Calculated properties

At the phonons alone in r2SCAN, at 300 K level, CaYAlGe2 (Pnma) shows a mean free path of electrons at 300 K in r2SCAN of 13.3 nm.

According to r²SCAN, LiGaP2S6 (R3) has an electronic permittivity by r2SCAN of 5.51.

According to r²SCAN, Co4AlSi6P (P-43m) (spin-orbit: if heavy) has a resistivity at 300 K of a square wire 8 nm wide in r2SCAN, with any correction for spin-orbit coupling of 25.3 μΩ cm.

At the r²SCAN level, SnHfO4 (Cmmm) (temperature: 300) shows a lattice thermal conductivity along c at 300 K by the Boltzmann equation in r2SCAN of 46.45 W/(m K).

According to r²SCAN, Zn2AsN3 (Cmc21) has a density of 5.97 g/cm³, an energy above competing phases of 3 meV/atom and a cohesive energy of 3.46 eV/atom.

According to Boltzmann equation in r2SCAN, BiLa4O4I (Cmmm) (temperature: 300) has a mean lattice thermal conductivity at 300 K by the Boltzmann equation in r2SCAN of 4.17 W/(m K), a lattice thermal conductivity in its worst direction at 300 K by the Boltzmann equation in r2SCAN of 2.40 W/(m K), a ratio of the best direction's lattice thermal conductivity to the worst's at 300 K by the Boltzmann equation in r2SCAN of 2.22, a mean width of the phonons, as a share of their frequency, at 300 K by the Boltzmann equation in r2SCAN of 1.90 % and a share of the lattice thermal conductivity that is tunnelling between modes at 300 K by the Boltzmann equation in r2SCAN of 4.00 %.

According to r2SCAN+U, CoMg17O18 (P-3m1) has a shear modulus of 131 GPa and a Young's modulus of 312 GPa.

At the r²SCAN level, AlCdGe3Si3AsS (Cm) shows a density of 4.09 g/cm³, an energy above competing phases of 85 meV/atom and a cohesive energy of 3.82 eV/atom.

According to HSE, YBiB15C11N15H26Te3 (P1) has a calculated least direct gap of 1.80 eV.

At the r²SCAN level, In3Au2Rb (P-3m1) shows a volume of 30.1 Å³ per atom.

At the r²SCAN level, IrRu2ReSi6 (Pbcn) shows a volume of 14.0 Å³ per atom.

According to r2SCAN with the coupling to phonons, Li5B6C6 (P-31m) (spin-orbit: if heavy) has a Sommerfeld coefficient γ in r2SCAN, with any correction for spin-orbit coupling of 15.95 mJ/(mol K²).

According to r2SCAN0, Ba2MgF6 (P-3m1) has a calculated least direct gap of 11.17 eV, a density of 5.41 g/cm³ and an energy above competing phases of 8 meV/atom.

At the r²SCAN level, AlLaLi2Se4 (I-42m) shows a calculated least direct gap of 2.32 eV.

According to r2SCAN, at 300 K with vibrations, VCaO2 (R-3m) has a volume at 300 K with vibrations by r2SCAN of 11.61 Å³ per atom.

According to r²SCAN, dipotassium triselenide (Cmce) has a volume of 28.2 Å³ per atom. When K2Se3 (Cmc21) is measured, the volume is 30.89 Å³/atom (diffraction).

At the HSE level, CuBe2AlTe4 (I-4) (temperature: 300) shows a lattice thermal conductivity along c at 300 K by the Boltzmann equation in HSE06 of 16.81 W/(m K).

According to r²SCAN, the (112) scandium nickel borocarbide surface (I4/mmm) (spin-restricted) has a surface energy of 1.80 J/m².

According to r2SCAN+rVV10, germanium(II) telluride (P63mc) (spin-restricted) has an energy of formation of 0.00 eV per atom. As measured, GeTe (R3m) has a formation enthalpy of -33.4 kJ/mol (298 K).

At the r²SCAN level, Fe4GeSe6 (P-4m2) shows a calculated least direct gap of 0.31 eV.

According to r2SCAN+U, SrLaTaVO6 (Pc) has a shear modulus of 79 GPa and a Young's modulus of 202 GPa.

According to r2SCAN+rVV10, nitryl fluoride (Cmcm) has a net moment of 0.00 μB per atom.

According to Boltzmann equation in PET-MAD, on a structure that the potential relaxed and DFT didn't, Sn2HfO6 (P42/mnm) (temperature: 300) has a mean lattice thermal conductivity at 300 K by the Boltzmann equation in a learned potential of 25.44 W/(m K), a lattice thermal conductivity in its best direction at 300 K by the Boltzmann equation in a learned potential of 26.79 W/(m K), a lattice thermal conductivity in its worst direction at 300 K by the Boltzmann equation in a learned potential of 24.77 W/(m K), a ratio of the best direction's lattice thermal conductivity to the worst's at 300 K by the Boltzmann equation in a learned potential of 1.08, a mean lattice thermal conductivity with one isotope of each element at 300 K by the Boltzmann equation in a learned potential of 26.13 W/(m K) and a mean width of the phonons, as a share of their frequency, at 300 K by the Boltzmann equation in a learned potential of 0.89 %.

At the HSE level, Ga3MgGeN5 (C2221) shows a calculated band gap of 3.29 eV.

At the revTPSS level, NdDyNi3P3O (P4/nmm) shows a volume of 14.5 Å³ per atom.

According to Boltzmann equation in r2SCAN, zinc metaborate (I-4) (temperature: 300) has a mean lattice thermal conductivity at 300 K by the Boltzmann equation in r2SCAN of 28.42 W/(m K), a lattice thermal conductivity in its worst direction at 300 K by the Boltzmann equation in r2SCAN of 28.16 W/(m K), a ratio of the best direction's lattice thermal conductivity to the worst's at 300 K by the Boltzmann equation in r2SCAN of 1.03, a mean width of the phonons, as a share of their frequency, at 300 K by the Boltzmann equation in r2SCAN of 0.98 % and a share of the lattice thermal conductivity that is tunnelling between modes at 300 K by the Boltzmann equation in r2SCAN of 0.77 %.

At the GGA-PBEsol level, CuLi2Si2 (I41/amd) shows a net moment of 0.00 μB per atom.

According to Boltzmann equation in the hybrid HSE06, MgKBO3 (P213) (temperature: 300) has a mean lattice thermal conductivity at 300 K by the Boltzmann equation in HSE06 of 2.24 W/(m K), a lattice thermal conductivity in its worst direction at 300 K by the Boltzmann equation in HSE06 of 2.24 W/(m K), a ratio of the best direction's lattice thermal conductivity to the worst's at 300 K by the Boltzmann equation in HSE06 of 1.00, a mean width of the phonons, as a share of their frequency, at 300 K by the Boltzmann equation in HSE06 of 3.50 % and a share of the lattice thermal conductivity that is tunnelling between modes at 300 K by the Boltzmann equation in HSE06 of 18.00 %.

At the r²SCAN level, the (111) B19 IrW surface shows a surface energy of 3.22 J/m².

At the r²SCAN level, Ru3MoB4 (P-6m2) shows a net moment of 0.00 μB per atom.

According to GGA-PBEsol, Pt6Sc2B (Fm-3m) has an energy of formation of -0.96 eV per atom.

At the GGA-PBEsol level, BiSnHg2Ra4 (P4/mmm) shows a volume of 39.0 Å³ per atom.